DFT results

| Crystal | Symmetry | System | Functional | Result | measured |
|---|---|---|---|---|---|
| magnesium scandium sulfide | Fd-3m, no. 227 | - | HSE06 | calculated bandgap 2.61 eV | band gap 3.0 eV (powder, 300 K, optical) |
| Ba3Ge5 | Cmcm, no. 63 | compare: mixture | RPBE against the same mixture relaxed again | E_RPBE(compound) − E_RPBE(competing-phase mixture) 11 meV/atom | - |